First-principles data

compound  symmetry  system  functional  remark  theoretical bandgap [eV]  lab value
ScCo2BSi  Fmm2, no. 42  -  hybrid DFT (HSE06)  -  0.00  -
Cu2ZnAl  Fm-3m, no. 225  fixed Ir2ZnAl cell  DFT-PBEsol  -  0.00  -
TeSe2  P41212, no. 92  -  PBE0-1/3  -  2.34  -
Mg2Zn3CdSe2Te4  C2, no. 5  -  DFT (LDA)  -  0.93  -
In4GaP4Sb  Imm2, no. 44  at 4.5 gigapascals  evGW0@r2SCAN  -  1.18  -
Al3GaSi2O10  Pnn2, no. 34  -  r2SCAN0  -  7.58  -
Be2Zn4S2TeSe3  C2  -  DFT-PBEsol  -  1.68  -
MgGeN2  P3m1  -3% uniaxial strain along [0001], other dimensions held  PBE0  -  2.28  MgGeN2 (Pna21): band gap = 4.28 eV (film, optical transmittance)
In4GaAs3Sb2  R3m, no. 160  at 3 gigapascals  DFT (r2SCAN)  -  0.00  -
TiRu2RhAl2  P4mm  -  hybrid DFT (HSE06)  -  0.00  -
Mg4IrPtAl2  P-6m2, no. 187  -  DFT (r2SCAN)  -  0.00  -
Zr3AgZn2  P4/mmm, no. 123  (001) plane strained biaxially by +1.6%  hybrid DFT (HSE06)  -  0.00  -
Cs2PbCl2At2  I4/mmm, no. 139  -  hybrid DFT (HSE06)  -  3.11  -
antiferroelectric NaCN  -  -  M06-HF  -  13.52  -
MgLaCu2  Fm-3m, no. 225  (111) plane strained biaxially by +1.2%  hybrid DFT (HSE06)  -  0.00  -
Ge3Si  R3m  +2% biaxial strain in the (0001) plane  hybrid DFT (HSE06)  -  0.63  -
Rb2Na2ZrS3Se  P1, no. 1  -  HSE12  -  4.08  -
Al5P2As2Bi  R3m, no. 160  (0001) plane strained biaxially by -0.5%  hybrid DFT (HSE06)  doubtful  0.21  -
NaScSeTe  I212121  -  hybrid DFT (HSE06)  -  2.80  -
Ti6Si2P  P-62m, no. 189  fixed Ti6Ga2P cell  HISS  -  0.00  -
Ti2Pt2GeSi  R3m, no. 160  (0001) plane strained biaxially by -3%  DFT (r2SCAN)  -  0.95  -
TiMnCoSn  F-43m, no. 216  -  HSE12  -  1.37  -
InAlGa3PAs4  Cm, no. 8  -  hybrid DFT (HSE06)  -  1.51  -
TaNb3C2P2  P3m1  -  hybrid DFT (HSE06)  -  0.00  -
InAl4P4As  R3m  +2% uniaxial strain along [1-100]  DD-RSH-CAM+SOC  -  1.93  -
PtTeBr2  P21/m  -  GW (G0W0 from PBE)  -  1.79  -
Ba2ZnO3  Immm, no. 71  fixed Sr2ZnO3 cell  hybrid DFT (HSE06)  -  1.71  -
Ta3NbCo4Ge4  P-43m, no. 215  uniaxial strain ∥ [110]: +1%  hybrid DFT (HSE06)  -  1.71  -
AlSb  P63/mmc  -2% biaxial strain in the (0001) plane  HSEsol  -  0.00  unstrained AlSb (zincblende, F-43m): band gap = 1.58 eV (300 K)
LuAg2In  Fm-3m  on the lattice of ScAg2In  LDA+SOC  -  0.00  -
TiNb2RuN2  Imm2, no. 44  -  HISS  -  0.00  -
TiSi3C4  P3m1, no. 156  uniaxial strain ∥ [1-100]: +0.8%  PBEsol+DMFT  -  0.98  -